{"formula": "B2NP", "sg": "R3m, #160", "xc": "SCAN", "harmonic average of the effective mass of holes over crystal directions [m_0]": 0.292}
{"formula": "mercury", "sg": "C2/m, #12", "xc": "MACE-MPA-0 (machine-learned potential)", "energy relative to the P6/mmm phase [meV atom⁻¹]": -5.03}
{"formula": "ferroelectric LiTaO3", "sg": "R3c", "lab value": "volume 10.57 Å³/atom (293 K, diffraction)", "xc": "CHGNet 0.3.0 (machine-learned potential)", "cell volume per atom [Å³/atom]": 10.9}
{"formula": "CdMg4O6Zn", "sg": "P2/m, #10", "xc": "DFT-PBEsol", "lowest optical phonon frequency at Γ (imaginary shown as negative) [cm-1]": 109.0, "mean high-frequency relative permittivity": 3.935, "static refractive index n(0) averaged over directions": 1.984}
{"formula": "AlGa3N8Sc4", "sg": "P-4, #81", "xc": "PET-MAD-S 1.6 (machine-learned potential)", "lowest optical phonon frequency at Γ (imaginary shown as negative) [cm-1]": 142.7}
{"formula": "Gd6Hf3W4Fe", "sg": "P63/mmc", "xc": "PBE+U", "net magnetization [Bohr magnetons per atom]": 3.13}
{"formula": "α-pentatantalum trisilicide", "case": "under biaxial strain of +2.4% in the (001) plane, other dimensions fixed", "xc": "PET-OMAD-S (machine-learned potential)", "strain energy E_s [meV atom⁻¹]": 26.60, "mean in-plane stress (negative in compression) [GPa]": 10.78}
{"formula": "ordered Na0.8Li0.2F", "sg": "I4/mmm, #139", "case": "(001)-plane biaxial strain: -2%", "xc": "DFT-PBE", "a-axis length [Å]": 3.207, "c [Å]": 23.07, "crystal density [g/cm³]": 2.713, "nearest-neighbor distance averaged over all atoms [Å]": 2.210, "shortest Li–neighbor distance in the first coordination shell [Å]": 2.136, "longest Li–X distance (X = first-shell neighbor) [Å]": 2.268}
{"formula": "HfSi4Ti2V", "sg": "Pmm2, #25", "case": "at 4 gigapascals", "xc": "DFT-r2SCAN", "longest Ti–X distance (X = first-shell neighbor) [Å]": 3.224, "dilatation ΔV/V [%]": -2.877}
{"formula": "zirconium nitride", "sg": "P63/mmc, #194", "xc": "DFT-PBE", "average DOS within approximately ±0.2 eV of the Fermi level [states/eV per atom]": 0.274}
{"formula": "BiSbS3", "sg": "Immm", "case": "at 6 GPa", "xc": "r2SCAN+D3(BJ)", "cell volume per atom [Å³/atom]": 22.1}
{"formula": "cubic perovskite MoO3Pb", "xc": "DFT-PBEsol", "ΔE_f [eV/atom]": -1.65}
{"formula": "BaO6PbZr2", "sg": "Pmm2, #25", "case": "-2.4% axial strain in the [100] direction", "xc": "PET-OMat-S (machine-learned potential)", "cell volume per atom [Å³/atom]": 15.0}
{"formula": "ordered W0.5Mo0.5Se2", "sg": "P-6m2, #187", "case": "(0001)-plane biaxial strain: +1%", "xc": "PET-OMat-S+D3(BJ) (machine-learned potential)", "cell volume per atom [Å³/atom]": 20.2}
{"formula": "Co2NiSi6", "sg": "I4/mmm, #139", "case": "(100)-plane biaxial strain: -1%", "xc": "GFN1-xTB (tight binding)", "strain energy E_s [meV atom⁻¹]": 1.525, "mean in-plane stress (negative in compression) [GPa]": -1.943}
{"formula": "BiH2O4Y", "sg": "Pm, #6", "xc": "DFT-HSE06", "calculated minimum direct band gap [eV]": 4.351}
{"formula": "Ru3Si2", "sg": "P-6m2, #187", "xc": "AM05", "cell volume per atom [Å³/atom]": 14.5}
{"formula": "Ce3O8Zr", "sg": "C2/m, #12", "case": "at 10 gigapascals", "xc": "DFT-PBEsol", "longest Zr–X distance (X = first-shell neighbor) [Å]": 2.227, "dilatation ΔV/V [%]": -4.325}
{"formula": "Al2IrNb", "sg": "I-4m2, #119", "xc": "revPBE", "ΔE_f [eV/atom]": -0.48}
{"formula": "Cl12Cs4PbSn", "sg": "P4/mmm, #123", "xc": "DFT-PBE", "ΔE_f [eV/atom]": -1.49}
{"formula": "PdO", "sg": "P63mc", "lab value": "PdO (P42/mmc): volume 12.23 Å³/atom (diffraction)", "xc": "DFT-PBE", "cell volume per atom [Å³/atom]": 12.8}
{"formula": "GeO6Si2", "sg": "C222, #21", "case": "(010)-plane biaxial strain: +2%", "xc": "DFT-PBEsol", "remark": "doubtful", "harmonic average of the effective mass of holes over crystal directions [m_0]": 2.881}
{"formula": "tetragonal perovskite lead titanate", "xc": "DFT-PBEsol", "calculated energy gap [eV]": 1.72}
{"formula": "AlGa2O6Sc", "sg": "R3, #146", "xc": "DFT-HSE06", "calculated minimum direct band gap [eV]": 5.952}
{"formula": "Ti2CO2", "sg": "I-4m2", "case": "on the lattice of Ge2CO2", "xc": "r2SCANh", "calculated minimum direct band gap [eV]": 2.117}
{"formula": "CoGeH3", "sg": "Cmcm", "xc": "DFT (LDA)", "calculated energy gap [eV]": 0.00}
{"formula": "hexagonal SnTi3", "xc": "WC", "average DOS within approximately ±0.2 eV of the Fermi level [states/eV per atom]": 1.056}
{"formula": "N2Nb3O3", "sg": "Cmc21, #36", "xc": "WC", "cell volume per atom [Å³/atom]": 13.0}
{"formula": "CdMgS4Zn2", "sg": "Amm2, #38", "case": "(010)-plane biaxial strain: +2.4%", "xc": "WC", "harmonic average of the effective mass of holes over crystal directions [m_0]": 0.417}
{"formula": "AsBe2K2Sb", "sg": "P-6m2, #187", "xc": "DFT (LDA)", "remark": "doubtful", "incompressibility [GPa]": 44}
{"formula": "As2FeRbZr", "sg": "I-4m2, #119", "case": "spins antiparallel between neighbouring (101) planes", "xc": "DFT-PBEsol", "net magnetization [Bohr magnetons per atom]": 0.00}
{"formula": "tantalum phosphide", "sg": "P-6m2, #187", "case": "under biaxial strain of -2.25% in the (11-20) plane, other dimensions fixed", "xc": "LDA (VWN)", "average DOS within approximately ±0.2 eV of the Fermi level [states/eV per atom]": 0.159, "mean Fermi speed [10⁵ m/s]": 4.366}